Calculated properties

crystal & symmetry & system & expt. & method & remark & result \\
\hline
SrGa2Te2Se2 & Cccm & - & - & HSE06 & - & calculated E_gap 1.9 eV \\
PdW7Se16 & P1 & - & - & HSE06 & - & calculated E_gap 0.4 eV \\
NaAsS2 & P21/c & - & - & r²SCAN & - & electron DOS mass 0.86 m0; hole DOS mass 1.60 m0; closest approach in energy of the next band to the lowest conduction band in the vicinity of the CBM 1.48 eV; smallest principal value of the conduction-band effective mass tensor 0.28 m0; maximum directional electron effective mass 2.52 m0; absolute CBM offset between spin channels 0.00 eV \\
CaH2P2O7 & C2/c & - & - & HSE06 & - & calculated E_gap 7.7 eV \\
MnNi4Zn3 & I4/mmm & - & - & r²SCAN & - & site magnetic moment (max.) 3.70 μ_B; saturation magnetisation μ_0M_s 0.60 T; Fermi-level spin polarization magnitude 0.00 %; energy by which FM order is favored over the best competing order 57 meV per magnetic atom \\
W2TeS3 & Imm2 & - & - & r2SCAN+rVV10 & - & crystallographic density D_x 7.95 g/cm3; ΔE vs. competing phases 47 meV atom⁻¹; atomisation energy per atom 5.42 eV per atom \\
BaBeF4 & Pnma & - & - & r²SCAN & - & magnetic moment 0.0 μ_B/atom \\
Pt2Ga (001) & Pmma & - & - & r²SCAN & - & γ_surf 1.7 J m-2 \\
CdInSbTe (01-15) & R3m & - & - & r²SCAN & may be polar & γ_surf 0.5 J m-2 \\
Cs12BiHg12Sb11Se36 & Cm & - & - & HSEsol & - & magnetic moment 0.0 μ_B/atom \\
CaTi2O5 & Pbam & - & - & r²SCAN & - & magnetic moment 0.0 μ_B/atom \\
L12 TiCo3 (111) & Pm-3m & - & - & r²SCAN & - & r2SCAN energy change on adsorption of H2O without dissociation -0.94 eV \\
AgPN2 (100) & I-42d & - & - & r2SCAN+rVV10 & - & γ_surf 1.9 J m-2 \\
CdZn2S3 & Cmc21 & - & - & r²SCAN & - & G 28 GPa; Young's modulus E 73 GPa \\
Pt9Ag17As & R3m & - & - & GGA-PBEsol & - & magnetic moment 0.0 μ_B/atom \\
TaIrTe4 & Pmn21 & - & - & r2SCAN+rVV10 & - & formation energy -0.4 eV per atom \\
HoHCl2 (0001) & P63/mmc & - & - & r2SCAN+rVV10 & - & γ_surf 0.1 J m-2 \\
MgZnTe2 & Pmn21 & - & - & DD-RSH-CAM & - & bandgap calculated with the DD-RSH-CAM functional 3.28 eV \\
DyNiSn & Pnma & - & - & r²SCAN & - & G 46 GPa; Young's modulus E 120 GPa \\
HfZr2N3 & P-3m1 & dilute Y impurity & - & r²SCAN & - & enthalpy of dissolution per Y atom -2.76 eV; enthalpy of solution of Y at saturation 0.04 eV; ΔV_rel(Y) 4.9 Å³ \\
K8Pb3ZnCl16 & C2/m & - & - & r2SCAN+rVV10 & - & volume 29 Å³ per atom \\
CaMg15Nb32O96 & C2 & - & - & r²SCAN & - & volume 11 Å³ per atom \\
Y2AsSe & P4/mmm & - & - & r²SCAN & - & magnetic moment 0.0 μ_B/atom \\
orthorhombic LaGaO3 & Pnma & - & bulk modulus = 165 GPa (second-order Birch-Murnaghan fit to published V-P data) & r²SCAN & - & compression modulus 180 GPa \\